{"formula": "triclinic HfNbTaTiC4", "sg": "P-1, No. 2", "xc": "DFT-PBEsol", "DOS within ~0.4 eV of EF [states/eV per atom]": 0.291, "highest phonon frequency at q = 0 for the cell used in the calculation [1/cm]": 740.7, "ΔH_mix relative to HfNbTi2C4 (C2/m) and HfNbTa2C4 (C2/m) [meV atom⁻¹]": -15.40}
{"formula": "tetragonal La5Zn3", "sg": "P4/mmm, No. 123", "case": "neutral H_i defect, 32-atom simulation cell", "xc": "DFT-HSE06", "DOS within ~0.4 eV of EF [states/eV per atom]": 0.795}
{"formula": "monoclinic LaZn5Ga7", "sg": "C2, No. 5", "case": "neutral La_Ga defect (next to 7 Ga, 1 La and 6 Zn), 26-atom simulation cell", "xc": "DFT (LDA)", "DOS within ~0.4 eV of EF [states/eV per atom]": 0.392}
{"formula": "orthorhombic Pd7SnP2", "sg": "Fmmm, No. 69", "case": "Pt_Pd defect (12-fold site), 1 out of 21", "xc": "DFT-r2SCAN", "DOS within ~0.4 eV of EF [states/eV per atom]": 0.418}
{"formula": "gupeiite (triiron silicide)", "xc": "optB86b-vdW", "DOS within ~0.4 eV of EF [states/eV per atom]": 0.949, "near-EF spin polarization [%]": 21.38, "largest on-site spin moment [μB]": 2.424, "observed": "ordered moment = 2.2 μB (for Fe)"}
{"formula": "triclinic HfTi2N3", "sg": "P-1, No. 2", "xc": "DFT-PBEsol", "DOS within ~0.4 eV of EF [states/eV per atom]": 0.405}
{"formula": "NiAs-type SnCu", "sg": "P63/mmc, No. 194", "xc": "DFT (LDA)", "DOS within ~0.4 eV of EF [states/eV per atom]": 0.349}
{"formula": "tetragonal Nb2TaVGe4Sb4", "sg": "I4mm, No. 107", "xc": "DFT-PBEsol", "DOS within ~0.4 eV of EF [states/eV per atom]": 0.314, "ΔH_mix relative to NbVGe2Sb2 (P4mm) and NbTaGe2Sb2 (P4mm) [meV atom⁻¹]": 6.003}
{"formula": "rhombohedral La3P2", "sg": "R-3m, No. 166", "xc": "r2SCAN+SOC", "DOS within ~0.4 eV of EF [states/eV per atom]": 0.864}
{"formula": "monoclinic Sr2Rh2Ga3", "sg": "C2/m, No. 12", "case": "Co_Rh defect, 1 out of 8", "xc": "DFT-HSE06", "remark": "doubtful: the cells may differ in a second way, such as a distortion that only some of them made, so their differences needn't come from the stated change", "DOS within ~0.4 eV of EF [states/eV per atom]": 0.332}
{"formula": "YRh2Zn3", "sg": "P6/mmm", "case": "Al substituting for Zn, 1 in 18", "xc": "DFT-r2SCAN", "DOS within ~0.4 eV of EF [states/eV per atom]": 0.568}
{"formula": "monoclinic Ba3Sr3Ir3Al2Ga", "sg": "Cm, No. 8", "xc": "DFT-r2SCAN", "DOS within ~0.4 eV of EF [states/eV per atom]": 0.768, "polycrystalline shear modulus in the Voigt-Reuss-Hill approximation [GPa]": 7.41, "Hill-averaged Young's modulus [GPa]": 20.22, "highest phonon frequency at q = 0 for the cell used in the calculation [1/cm]": 324.9, "ΔH_mix relative to BaSrIrGa (R3m) and BaSrIrAl (R3m) [meV atom⁻¹]": -2.409, "νH": 0.365}